Computed values

At the r2SCAN meta-GGA level, monoclinic Ga2In4As3Sb3 (C2) (+1.2% strain applied along the [001] axis) shows an a-axis lattice constant of 18.40 angstrom, a b of 6.186 angstrom, a unit cell dimension c of 6.257 angstrom, a calculated density of 5.544 g/cm3, an average nearest-neighbor distance of 2.591 angstrom and a shortest Ga–neighbor distance in the first coordination shell of 2.491 angstrom.
According to DFT (PBEsol), rock-salt hafnium nitride (Fm-3m) has an a-axis lattice constant of 4.490 angstrom, a calculated density of 14.12 g/cm3, an average nearest-neighbor distance of 2.245 angstrom and a shortest interatomic distance involving Hf of 2.245 angstrom. Measurements on HfN (Fm-3m) find a = 4.526 Å (cubic) and a density of 13.84 g/cm³ (cubic, theoretical).
At the DFT (PBEsol) level, trigonal scandium aluminate (P3m1) (at 10 GPa) shows an a-axis lattice constant of 3.105 angstrom, a unit cell dimension c of 5.990 angstrom, a calculated density of 3.981 g/cm3, an average nearest-neighbor distance of 1.883 angstrom and an average Al-site bond length (7 nearest neighbors) of 2.216 angstrom. In experiments on ScAlO3 (perovskite, Pnma) at ambient pressure, the density is 4.28 g/cm³.
At the DFT (PBE) level, orthorhombic ordered Sn0.5Ge0.25Si0.25O2 (Cmmm) (biaxial ε∥ = +3%, (001) plane) shows an a-axis lattice constant of 6.619 angstrom, a b of 6.765 angstrom, a unit cell dimension c of 5.964 angstrom, a calculated density of 5.797 g/cm3, an average nearest-neighbor distance of 1.909 angstrom and a shortest Sn–neighbor distance in the first coordination shell of 2.042 angstrom.
According to DFT (PBE), rock-salt NaBr (Fm-3m) (at 8 GPa) has an a-axis lattice constant of 5.582 angstrom, a calculated density of 3.929 g/cm3, an average nearest-neighbor distance of 2.791 angstrom, a shortest Br–neighbor distance in the first coordination shell of 2.791 angstrom, a distance from Br to its farthest first-shell neighbor of 2.791 angstrom and a volumetric change of -21.12 %. In the lab, NaBr (Fm-3m) at ambient pressure shows a = 5.97 Å and a density of 3.21 g/cm³ (298 K).
At the PBE+D3(BJ) level, monoclinic BiSb3Se4Te2 (Pm) shows an a-axis lattice constant of 7.167 angstrom, a b of 4.128 angstrom, a unit cell dimension c of 9.876 angstrom, a calculated density of 6.707 g/cm3, an average nearest-neighbor distance of 2.851 angstrom and a β angle of the conventional unit cell of 103.9 degrees.
At the DFT (PBEsol) level, trigonal Nb3Ti3C4 (P-3m1) (at 5 GPa) shows an a-axis lattice constant of 3.052 angstrom, a unit cell dimension c of 15.12 angstrom, a calculated density of 6.405 g/cm3 and an average nearest-neighbor distance of 2.108 angstrom.
At the DFT (PBE) level, trigonal ordered Mg0.5Cd0.5S0.5Se0.5 (P3m1) shows an a-axis lattice constant of 4.210 angstrom, a unit cell dimension c of 6.865 angstrom, a calculated density of 3.903 g/cm3, an average nearest-neighbor distance of 2.554 angstrom, a shortest Cd–neighbor distance in the first coordination shell of 2.567 angstrom and a distance from Cd to its farthest first-shell neighbor of 2.638 angstrom.
At the DFT (PBEsol) level, tetragonal NiW (P4/mmm) (biaxial ε∥ = -2.4%, (001) plane) shows an a-axis lattice constant of 2.588 angstrom, a unit cell dimension c of 3.808 angstrom, a calculated density of 15.79 g/cm3, an average nearest-neighbor distance of 2.588 angstrom, a shortest W–neighbor distance in the first coordination shell of 2.588 angstrom and a distance from W to its farthest first-shell neighbor of 2.641 angstrom.
At the DFT (PBE) level, monoclinic ordered Mg0.125Zn0.875O (Pm) shows an a-axis lattice constant of 7.766 angstrom, a b of 3.293 angstrom, a unit cell dimension c of 7.766 angstrom, a calculated density of 5.115 g/cm3, an average nearest-neighbor distance of 1.998 angstrom and a β angle of the conventional unit cell of 94.19 degrees.
At the DFT (PBE) level, tetragonal Ga5CoY (P4/mmm) shows an a-axis lattice constant of 4.228 angstrom, a unit cell dimension c of 6.834 angstrom, a calculated density of 6.749 g/cm3, an average nearest-neighbor distance of 2.623 angstrom, a shortest Co–neighbor distance in the first coordination shell of 2.476 angstrom and a distance from Co to its farthest first-shell neighbor of 2.476 angstrom. As measured, it has a = 4.213, c = 6.793 Å (HoCoGa5-type tetragonal, single crystal, 296 K, single-crystal X-ray diffraction).
According to DFT (PBE), HfTiSi2 (Pmc21) (+2% biaxial strain in the (001) plane) has an a-axis lattice constant of 3.794 angstrom, a b of 5.247 angstrom, a unit cell dimension c of 6.642 angstrom, a calculated density of 7.096 g/cm3, an average nearest-neighbor distance of 2.568 angstrom and a shortest Ti–neighbor distance in the first coordination shell of 2.662 angstrom.
At the DFT (PBEsol) level, trigonal Te (P3121) (+0.75% uniaxial strain along [1-100]) shows an a-axis lattice constant of 4.341 angstrom, a unit cell dimension c of 5.942 angstrom, a calculated density of 6.585 g/cm3, an average nearest-neighbor distance of 2.907 angstrom, a shortest Te–neighbor distance in the first coordination shell of 2.907 angstrom and a distance from Te to its farthest first-shell neighbor of 2.909 angstrom. Measurements on unstrained Te (hexagonal-rhombohedral, P3121) find a density of 6.24 g/cm³ (293 K). Measurements on unstrained Te (trigonal, P3121) find a = 4.457, c = 5.929 Å (300 K).
At the DFT (PBE) level, monoclinic SnGe5 (C2/m) (biaxial ε∥ = +1%, (001) plane) shows an a-axis lattice constant of 14.00 angstrom, a b of 4.227 angstrom, a unit cell dimension c of 11.76 angstrom, a calculated density of 5.091 g/cm3, an average nearest-neighbor distance of 2.528 angstrom and a shortest Sn–neighbor distance in the first coordination shell of 2.655 angstrom.
At the DFT-LDA level, hexagonal ScLa3Ge3 (P-6m2) (at 1.5 GPa) shows an a-axis lattice constant of 4.571 angstrom, a unit cell dimension c of 10.15 angstrom, a calculated density of 6.143 g/cm3, an average nearest-neighbor distance of 2.901 angstrom, a shortest La–neighbor distance in the first coordination shell of 2.977 angstrom and a distance from La to its farthest first-shell neighbor of 3.335 angstrom.
At the DFT (PBEsol) level, trigonal ordered Hf0.5Ti0.5N (P3m1) (-0.5% strain applied along the [1-100] axis) shows an a-axis lattice constant of 3.083 angstrom, a unit cell dimension c of 15.02 angstrom, a calculated density of 10.22 g/cm3, an average nearest-neighbor distance of 2.162 angstrom, a shortest N–neighbor distance in the first coordination shell of 2.120 angstrom and a distance from N to its farthest first-shell neighbor of 2.231 angstrom.